First-principles data

tetragonal Ba$_{2}$O$_{9}$SrTi$_{3}$ in P4mm (under biaxial strain of +1.6% in the (001) plane) was studied in DFT (LDA), where its V/N equals 12.2 A^3/atom.
Mg2Cd2Zn3O7 in R3m was studied in DFT-PBE, where its V/N equals 13.6 A^3/atom.
Within PET-OMat-S (machine-learned potential), orthorhombic InNi$_{2}$Sb in Immm (4 GPa) is found to have a V/N of 15.8 A^3/atom.
orthorhombic ordered W$_{0.75}$Mo$_{0.25}$S$_{2}$ in Imm2 (ε_[100] = +1%, uniaxial) was studied in PBE+D3(BJ), where its V/N equals 17.5 A^3/atom.
trigonal ordered In$_{0.5}$Al$_{0.5}$N in P3m1 was studied in DFT-PBEsol, where its V/N equals 12.9 A^3/atom.
triclinic Al$_{2}$GaInSb$_{4}$ in P1 (ordered, space group Cm, 54% unlike pairs) was studied in DFT-PBEsol, where its V/N equals 30.4 A^3/atom.
Within DFT-r2SCAN, Ta2Nb2V3N7 in C2/m (+2.4% biaxial strain in the (001) plane) is found to have a V/N of 10.2 A^3/atom.
Within PET-MAD-S 1.6 (machine-learned potential), tetragonal gallium(III) antimonide (GaSb) in P4/mmm (remark: doubtful: it relaxed to a cell whose proportions differ from the given one's by over 8%) is found to have a V/N of 23.6 A^3/atom.
cubic CoNi$_{2}$Ru in F-43m was studied in DFT-PBE, where its V/N equals 12.0 A^3/atom.
Within DFT-PBE, body-centered cubic iridium is found to have a V/N of 15.1 A^3/atom. In the lab, Ir (Fm-3m) shows a volume of 14.15 Å³/atom (diffraction).
monoclinic ordered HgI$_{0.25}$Cl$_{1.75}$ in Pm was studied in PET-OMat-S (machine-learned potential) (remark: doubtful: it relaxed to a cell whose proportions differ from the given one's by over 8%), where its V/N equals 36.1 A^3/atom.
tetragonal lead(II) titanate (PbTiO$_{3}$) in P4mm (under biaxial strain of +2.4% in the (001) plane) was studied in DFT-PBEsol, where its V/N equals 12.6 A^3/atom. Measurements on unstrained PbTiO3 (P4mm) find a volume of 12.66 Å³/atom (90 K, diffraction).
orthorhombic CO$_{4}$Si in Cmmm (8 GPa) was studied in rev-vdW-DF2, where its V/N equals 7.0 A^3/atom.
Within DFT-r2SCAN, manganese metatitanate-II is found to have a V/N of 10.7 A^3/atom. When MnTiO3 (R-3) is measured, the volume is 10.89 Å³/atom (diffraction).
SnGe3O8 in C2/m (-1% uniaxial strain along [001]) was studied in DFT (LDA), where its V/N equals 9.8 A^3/atom.
Within PBE+D3(BJ), α-Bi$_{2}$Pd (initial structure: C2/m) is found to have a V/N of 24.8 A^3/atom. In the lab, it shows a volume of 24.95 Å³/atom (diffraction).
rhombohedral Al$_{2}$AsGa$_{2}$Sb$_{3}$ in R3m (ε_[0001] = -0.75%, uniaxial) was studied in DFT-r2SCAN, where its V/N equals 27.4 A^3/atom.
CuPt-ordered InP$_{0.5}$As$_{0.5}$ in R3m was studied in DFT-PBE, where its V/N equals 28.0 A^3/atom.
Within PBE+D3(BJ), tetragonal AsLiMg in P4/nmm is found to have a V/N of 16.6 A^3/atom.
Within DFT-PBE, zinc blende indium monoarsenide in F-43m (under biaxial strain of -2.4% in the (001) plane) is found to have a V/N of 28.9 A^3/atom. In experiments on unstrained InAs (F-43m), the volume is 27.79 Å³/atom (diffraction).
Within DFT-r2SCAN, rhombohedral Ca$_{3}$O$_{4}$Zn in R-3m is found to have a V/N of 12.7 A^3/atom.
trigonal ordered Ge$_{0.25}$Si$_{0.75}$ in P3m1 (under biaxial strain of +1% in the (10-10) plane) was studied in PET-OMat-S (machine-learned potential), where its V/N equals 21.5 A^3/atom.
Within optB88-vdW, cubic perovskite lead(II) zirconate is found to have a V/N of 14.8 A^3/atom. As measured, PbZrO3 (Pbam) has a volume of 14.27 Å³/atom (100 K, diffraction).
Within MACE-MPA-0 (machine-learned potential), CSi3O8 in C2/m is found to have a V/N of 8.1 A^3/atom.
rhombohedral CoCu$_{3}$ in R-3m (under biaxial strain of -3% in the (11-20) plane) was studied in vdW-DF2, where its V/N equals 12.3 A^3/atom.
rhombohedral ordered AlAs$_{0.5}$Sb$_{0.5}$ in R3m was studied in PBE+D3, where its V/N equals 26.4 A^3/atom.
cubic lanthanum aluminium oxide was studied in optB86b-vdW, where its V/N equals 10.9 A^3/atom. In experiments on LaAlO3 (Pm-3m), the volume is 11.11 Å³/atom (diffraction).
Within DFT-PBE, rhombohedral GeSe in R3m is found to have a V/N of 23.5 A^3/atom. Experimentally, GeSe (Pnma) has a volume of 22.91 Å³/atom (diffraction).
Within DFT (LDA), TaW2 in I4/mmm is found to have a V/N of 15.9 A^3/atom.
Within SevenNet-l3i5 (machine-learned potential), orthorhombic GeIn$_{2}$S$_{2}$Te$_{2}$ in Imm2 is found to have a V/N of 30.4 A^3/atom.
orthorhombic AgAlCuPt in Pmmm (ε_[010] = -0.5%, uniaxial) was studied in EAM (force field) (remark: doubtful: it relaxed to a cell whose proportions differ from the given one's by over 8%), where its V/N equals 14.6 A^3/atom.
Within DFT-r2SCAN, hexagonal ReB2 in P63/mmc is found to have a V/N of 9.1 A^3/atom. Experimentally, it has a volume of 9.08 Å³/atom (diffraction).